Compound	Space group	System	Theory	Result	expt.
In₂Ga₂As₃Sb	R3m	uniaxial strain ∥ [0001]: +1.5%	PBEsol	a 4.212 Å; unit cell dimension c 42.37 Å; crystallographic density Dx 5.477 g/cc; mean NN distance 2.557 Å; min. As–1NN distance 2.480 Å; largest As–ligand distance in the first coordination shell 2.634 Å	-
ScInGa2O6	R3	-1% uniaxial strain along [1-100]	PBEsol	a 5.187 Å; unit cell dimension c 13.82 Å; crystallographic density Dx 6.068 g/cc; mean NN distance 1.966 Å; min. In–1NN distance 2.106 Å; largest In–ligand distance in the first coordination shell 2.254 Å	-
monoclinic SrC₂	-	uniaxial strain ∥ [001]: -3%	PBE	a 7.067 Å; b 4.551 Å; unit cell dimension c 7.658 Å; crystallographic density Dx 3.169 g/cc; mean NN distance 1.760 Å; min. Sr–1NN distance 2.759 Å	SrC2 (C2/c): a = 7.045, b = 4.468, c = 7.684 Å (powder X-ray diffraction, on the paper's own axes); unstrained SrC2 (tetragonal, I4/mmm): density 3.2 g/cm³
MoWS₂Te₂	P6̄m2	biaxial ε∥ = +0.75%, (0001) plane	PBE+D3(BJ)	a 3.332 Å; unit cell dimension c 12.94 Å; crystallographic density Dx 7.994 g/cc; mean NN distance 2.571 Å; min. Te–1NN distance 2.692 Å; largest Te–ligand distance in the first coordination shell 2.692 Å	-